formula; space group; case; theory; remark; result; measured
LuInGa2O6; P-3m1; on the lattice of ScInGa2O6; SevenNet-l3i5 (machine-learned potential); -; lowest ω_opt(Γ) (< 0 if imaginary) 76.39 cm^-1; -
LiBaAs; P-6m2, hexagonal; (0001) biaxial strain, ε = -1.2%; DFT-PBEsol; -; "energy difference ΔE with respect to the unstrained lattice 2.343 meV atom⁻¹; direction-averaged in-plane stress σip (positive for tension) -1.193 GPa"; -
ordered KCl0.5I0.5; R-3m, rhombohedral; -; DFT (LDA); -; "length of lattice vector a 4.543 Å; cell parameter along the c axis 22.53 Å; calculated density 2.976 g/cm^3; mean nearest-neighbor separation 3.163 Å"; -
HfSnSi2O8; I-4m2, tetragonal; (110) biaxial strain, ε = +2%; DFT-PBE; -; cell volume per atom 11.3 A^3/atom; -
Na2CoVF7; C2/m; -; PBE+U; -; net magnetization 0.27 μ_B/atom; -
Hf2CN; Pmmn, orthorhombic; (100) biaxial strain, ε = -1.6%; DFT-PBE; -; theoretical VBM–CBM gap 0.00 eV; -
Au3Zn3As2; Pmm2, orthorhombic; -; DFT-PBE; -; DOS within ~0.2 eV of EF 0.326 states/eV per atom; -
LaTeCl; P6_3mc, hexagonal; -; PBE+D3(BJ); -; K0 43 GPa; -
BiSbI6; -; two-dimensional structure; DFT (LDA); -; mh* (harmonic average over directions) 2.508 m_0; -
GeBiSb3Te7; P3m1, trigonal; (0001) biaxial strain, ε = +1%; HSE06@PBE; doubtful: the step to a band edge, which was taken from another method's bands, may not hold here; theoretical minimum direct band gap 0.302 eV; -
Hg3Te2S; P-3m1, trigonal; constrained to the In3Te2S lattice; LAK; doubtful; DOS within ~0.2 eV of EF 0.486 states/eV per atom; -
TiNbCN; P4/mmm, tetragonal; -; DFT-PBE; -; cell volume per atom 10.5 A^3/atom; -
rhombohedral lanthanum aluminate; R-3c, rhombohedral; +3% equibiaxial strain in (11-20), other strain components zero; DFT (LDA); -; static εr 32.9; unstrained LaAlO3 (pseudocubic, R-3c): static permittivity = 24
TaW3S7Se; P3m1, trigonal; -; revTPSS; doubtful: it includes the strain energy of another functional's geometry; formation energy from the elements -0.83 eV atom⁻¹; -
MgLaLuO4; I4mm; at 4.5 GPa; DFT-PBEsol; -; volume strain εV -2.752 %; -
In3Al4P5As2; Cm, monoclinic; +2.4% shear deformation between [001] and [010]; DFT-PBE; -; "energy difference ΔE with respect to the unstrained lattice 1.955 meV atom⁻¹; σ_shear 1.099 GPa"; -
Mo3Ir3Ge2Si; P-6; -; PET-OMat-S (machine-learned potential); -; elastic modulus C44 93.08 GPa; -
MoFeB; P-62m, hexagonal; constrained to the NbFeB lattice; DFT-PBEsol; doubtful; largest single-site spin moment (m_max) 1.152 μ_B; -
arsenic triselenide; C2/m, monoclinic; [001] axis strained uniaxially by -2%; PBE+D3(BJ); -; cell volume per atom 22.7 A^3/atom; unstrained As2Se3 (C2/m): volume = 23.13 Å³/atom (diffraction)
ordered WS0.75Se1.25; Cm, monoclinic; [010] axis strained uniaxially by -3%; GFN1-xTB (tight binding); -; cell volume per atom 17.7 A^3/atom; -
V6CuNi; Pm-3, cubic; -; optB88-vdW; -; formation energy from the elements -0.06 eV atom⁻¹; -
ordered Ga0.8Al0.2P0.4As0.6; R3m, rhombohedral; +1% equibiaxial strain in (0001), other strain components zero; GFN1-xTB (tight binding); -; "energy difference ΔE with respect to the unstrained lattice 2.146 meV atom⁻¹; direction-averaged in-plane stress σip (positive for tension) 1.442 GPa"; -
CdPbTe2; R3m; -; PW91; -; elastic modulus C44 -5.85 GPa; -
Sn6O; P-31c, trigonal; -; rev-vdW-DF2; -; DOS within ~0.4 eV of EF 0.481 states/eV per atom; -